Al-Ni compound Al$_{3}$Ni$_{2}$ [Immm, no. 71] by WC → average DOS within approximately ±0.2 eV of the Fermi level 0.430 states/eV per atom
Ca-Pd-Au compound Ca$_{2}$Pd$_{3}$Au [R$\bar{3}$m, no. 166] by r²SCAN → average volume per atom 19.4 A^3/atom
Nb-Ni compound Nb$_{5}$Ni [Cmmm, no. 65], pressure: 20 GPa by PET-MAD-S 1.6 (machine-learned potential) (remark: without LO-TO splitting) → maximum zone-center phonon frequency (no LO-TO splitting) 285 cm-1
potassium magnesium antimonide (KMg$_{4}$Sb$_{3}$) [R$\bar{3}$m, no. 166] by WC → K$_{0}$ 30 GPa
NiSiO$_{3}$ [R$\bar{3}$, no. 148] by rigid-ion Morse (force field) → average volume per atom 9.1 A^3/atom
Rh-Au-Sn compound RhAuSn$_{2}$ [P$\bar{3}$m1, no. 164], with the lattice vectors of NiAuSn$_{2}$ by HSE12 → average DOS within approximately ±0.2 eV of the Fermi level 0.301 states/eV per atom, mean Fermi velocity ⟨v$_{F}$⟩ 12.14 10⁵ m/s
Al$_{2}$ZnSeTe$_{3}$ [P1, no. 1] by LDA (remark: doubtful: it includes the strain energy of another functional's geometry) → enthalpy of formation -0.50 eV per atom
YTiNO2 [I212121] by r²SCAN → directionally averaged hole effective mass (harmonic mean) 0.901 m₀
cesium potassium sodium phosphide (CsKNaP) [P$\bar{3}$m1, no. 164] by r²SCAN → m$_{e}$* 0.19 m₀
LaPt2Cd2 [I4/mmm], on the lattice of LaPt2Sn2 by r²SCAN (remark: doubtful) → Drude ħω_p (c-axis component) 4.364 eV
Zr$_{4}$AsC$_{2}$S [P$\bar{6}$m2, no. 187], with the lattice vectors of Zr$_{4}$AsN$_{2}$S by HSE06 → average DOS within approximately ±0.2 eV of the Fermi level 0.327 states/eV per atom
ordered Sn$_{0.125}$Si$_{0.375}$Ge$_{0.5}$ [P3m1, no. 156], pressure: 1.5 GPa by GFN1-xTB (tight binding) → average DOS within approximately ±0.2 eV of the Fermi level 0.097 states/eV per atom
potassium mercury fluoride (K$_{2}$HgF$_{5}$) [P4/mmm, no. 123] by PBEsol → lowest zone-center optical phonon frequency (negative if imaginary) -61.90 cm-1
Ga2SeSTe [Cc] by PET-OMAD-S (machine-learned potential) → K$_{0}$ 23 GPa
KAsF$_{6}$ [R$\bar{3}$, no. 148], -3% uniaxial strain parallel to [0001] by r²SCAN → unit-cell parameter a 7.346 Å, unit cell dimension c 6.954 Å, ρ 3.495 g/cm^3, average distance from each atom to its closest neighbor 1.877 Å, shortest F–X distance (X in the first shell) 1.740 Å, maximum first-shell F–neighbour separation r$_{max}$ 1.740 Å; vs experiment: unstrained KAsF6 (R-3): a = 7.39 Å (single crystal, single-crystal XRD)
ordered In$_{0.25}$Ga$_{0.75}$P$_{0.5}$As$_{0.5}$ [P3m1, no. 156] by r²SCAN → average volume per atom 22.8 A^3/atom
CsCl-type KH [Pm$\bar{3}$m, no. 221] by PBE0 → average volume per atom 19.5 A^3/atom; vs experiment: KH (Fm-3m): volume = 23.15 Å³/atom (diffraction)
Ag2HgSiTe4 [Pmn21] by PBEsol → lowest zone-center optical phonon frequency (negative if imaginary) 19.86 cm-1
Lu$_{3}$As$_{2}$S [P$\bar{3}$m1, no. 164], with the lattice vectors of Sc$_{3}$As$_{2}$S by PBEsol → average DOS within approximately ±0.2 eV of the Fermi level 0.216 states/eV per atom, unscreened plasma energy averaged over polarisation directions 4.682 eV, Drude plasma frequency for light polarized in the basal plane 4.920 eV, Drude ħω_p (c-axis component) 4.166 eV, orientation-averaged ρλ product 19.44 10⁻¹⁶ Ω m², bulk resistivity × MFP, basal plane 17.64 10⁻¹⁶ Ω m²
Al2O3 [Pnma] by HISS (remark: doubtful: the cells may differ in a second way, such as a distortion that only some of them made, so their differences needn't come from the stated change) → theoretical band-gap energy 6.42 eV; vs experiment: Al2O3 (phase not stated): band gap = 8.8 eV (approximate)
Ba-Cu-Ga compound BaCu$_{2}$Ga [R$\bar{3}$m, no. 166] by HSE06 → average volume per atom 23.2 A^3/atom
Mg-Zr-Au compound Mg$_{3}$ZrAu$_{4}$ [Im$\bar{3}$m, no. 229] by rSCAN → average DOS within approximately ±0.2 eV of the Fermi level 0.578 states/eV per atom
ZnTeO4 [P2/c] by r²SCAN → average volume per atom 11.2 A^3/atom
Ca2CdTeO6 [R3] by r²SCAN → theoretical band-gap energy 2.74 eV; vs experiment: Ca2CdTeO6 (P21/c): band gap = 3.9 eV (powder, diffuse reflectance)